Task: estimate the LAK result for LuAl3 (space group P63/mmc).
Answer: mean density of states in a window of roughly ±0.4 eV centred on EF 0.327 states/eV per atom

Q: What does DFT (LDA) give for a neutral Mo vacancy in 2H-MoS2 (space group P63/mmc) (under +1% of biaxial strain in the (0001) plane, 24-atom cell, S-rich) (remark: doubtful: it includes the strain energy of another functional's geometry)?
A: The formation enthalpy is 3.84 eV.

Q: What does DFT-PBE give for substitutional selenium on the nitrogen site (site 1 of 4) in GeN4Si2 (space group R3m) (site fraction 1/16)?
A: The theoretical occupied-unoccupied gap is 0.000 eV.

Task: estimate the DFT-PBEsol result for the (10-10) surface of CuSe (space group P63/mmc) (6.7 Å film).
Answer: mean density of states in a window of roughly ±0.2 eV centred on EF 0.643 states/eV per atom

Q: What does DFT-r2SCAN give for COY2 (space group R-3m)?
A: The theoretical energy gap is 0.00 eV.

Q: What does DFT-PBEsol give for I2SSb2Se (space group Pmn21) (remark: doubtful: the cell and its end members may not have kept one structure)?
A: The ΔH_mix relative to SbSI (P21/m) and SbSeI (P21/m) is 1.735 meV per atom.

Task: estimate the r2SCAN+rVV10 result for a sheet of ClCrO (space group Pmmn) (2-layer stack).
Answer: hole effective mass mh* harmonically averaged over directions 0.883 mₑ and highest spin moment of any atom 2.436 μB

Q: What does LAK give for a neutral oxygen interstitial in MgO (space group R-3m) (-2.4% biaxial (111) strain, 32-atom supercell, Mg-rich conditions) (remark: doubtful: it includes the strain energy of another functional's geometry)?
A: The formation enthalpy is 8.64 eV.

Q: What does DFT-PBEsol give for Sc substituting for Ti in C15 TiCo2 (space group Fd-3m) (25% Sc)?
A: The cell parameter a is 6.611 Å, the mean dopant–neighbour distance over the 16 closest atoms is 2.793 Å and the volume change per atom is 2.188 %.

Q: What does SevenNet-0 (machine-learned potential) give for CdHg2Te3 (space group Imm2)?
A: The atomic volume is 36.8 Å3/atom.

Q: What does HSE06@PBE give for the N2Na3O6P(010) surface (space group Imm2) (slab thickness = 5.2 Å)?
A: The ionization potential is 6.38 eV.

Q: What does DFT (LDA) give for ordered HgSe0.125S0.375Te0.5 (space group P3m1)?
A: The ΔH_mix relative to Hg2SeTe (P3m1) and Hg2STe (P3m1) is -0.363 meV per atom.

Task: estimate the PBEsol+U result for substitutional phosphorus on the oxygen site in rutile O2Ti (site fraction 1/16).
Answer: net spin magnetisation per cell 0.998 μB and highest spin moment of any atom 0.337 μB

Q: What does DFT-PBE give for N substituting for Se in Na2ZnSe2 (space group Ibam) (12.5% N)?
A: The cell parameter a is 6.535 Å, the unit cell dimension b is 11.58 Å, the c is 6.185 Å, the mean dopant–neighbour distance over the 2 closest atoms is 1.989 Å and the volume change per atom is -4.352 %.

Q: What does DFT-r2SCAN give for AlB2-type B2Ti (space group P6/mmm)?
A: The mean density of states in a window of roughly ±0.4 eV centred on EF is 0.121 states/eV per atom.

Q: What does DFT (LDA) give for a neutral germanium vacancy defect in GeO4Zn3 (space group R3m) (32-atom cell, μi = μi(pure element)) (remark: doubtful: it includes the strain energy of another functional's geometry)?
A: The formation enthalpy is 0.54 eV.

Task: estimate the SevenNet-0 (machine-learned potential) result for a neutral silicon vacancy defect (6-fold site) in gamma-N4Si3 (28-atom supercell, N-rich conditions).
Answer: formation enthalpy 7.33 eV

Q: What does DFT-r2SCAN give for the C3Hf2Ti(10-10) surface (space group P-3m1) (slab thickness = 5.5 Å)?
A: The WF is 3.78 eV.

Q: What does SevenNet-0+D3(BJ) (machine-learned potential) give for ordered Hf0.75Ti0.25S2 (space group P2/m)?
A: The G_VRH is 25.74 GPa, the aggregate Young's modulus Y (VRH) is 64.95 GPa and the polycrystalline Poisson's ratio ν (Hill average) is 0.262.

Task: estimate the DFT-PBEsol result for Cs4Sb3P3 (space group Cm) (remark: doubtful: it includes the strain energy of another functional's geometry).
Answer: E_f -0.38 eV atom⁻¹

Q: What does vdW-DF-cx give for the GeSiTi(110) surface (space group F222) (slab thickness = 6.4 Å)?
A: The WF is 4.58 eV.

Task: estimate the DFT-PBE result for substitutional phosphorus on the nitrogen site in δ′-NTi2 (site fraction 1/10).
Answer: mean density of states in a window of roughly ±0.4 eV centred on EF 0.540 states/eV per atom

Q: What does PBE0@PBE give for Mg6SeTe5 (space group P-3m1)?
A: The theoretical energy gap is 1.74 eV.

Task: estimate the DFT (LDA) result for the (010) surface of SnSi2Ge3 (space group Imm2) (6.0 Å film, hydrogen-capped).
Answer: ionization potential 4.37 eV

Q: What does HSEsol give for the ordered Mg0.4Cd0.2Hg0.4S(100) surface (space group I-4m2) (slab thickness = 6.1 Å) (remark: doubtful: the cells may differ in a second way, such as a distortion that only some of them made, so their differences needn't come from the stated change)?
A: The theoretical Eg^dir is 2.438 eV.

Task: estimate the BLYP result for the Rh3W(0001) surface (space group P63/mmc) (slab thickness = 10.8 Å).
Answer: WF 4.89 eV

Q: What does DFT-PBE give for a neutral nitrogen-on-carbon antisite defect (next to 4 Hf and 2 Ti) in ordered Hf1.75Ti0.25CN (space group Pmm2) (32-atom cell, μi = μi(pure element))?
A: The formation enthalpy is -1.36 eV.

Task: estimate the SevenNet-l3i5 (machine-learned potential) result for S substituting for O (site 4 of 4) in HfZrO4 (space group Pc) (1 in 16).
Answer: substitution energy E_sub 4.67 eV

Task: estimate the DFT-PBEsol result for a neutral lattice vacancy in Pd (space group I4/mmm) (referenced to the elemental phases, 27 atoms per supercell, biaxial ε∥ = +1% in (001)).
Answer: formation enthalpy 1.51 eV
In the lab, Pd (Fm-3m) shows a vacancy formation energy of 1.85 eV (by positron annihilation).

Q: What does AM05 give for Au substituting for Co (site 2 of 2) in Co3NiSi8 (space group Cmmm) (1 in 6) (remark: doubtful: it includes the strain energy of another functional's geometry)?
A: The substitution energy E_sub is 2.42 eV.

Q: What does DFT-r2SCAN give for the diamond cubic Si(001) surface (space group Fd-3m) (4.1 Å slab, dangling bonds saturated with H)?
A: The ionization potential is 5.86 eV.

Q: What does DFT-PBEsol give for a neutral germanium vacancy defect (site 1 of 2) in ordered Sn0.5Si1.5GeC (space group P3m1) (32-site supercell)?
A: The mean radial shift ⟨Δr⟩ of the defect's first neighbours (negative if inward) is -0.508 Å and the maximum change in position of a host atom is 0.593 Å.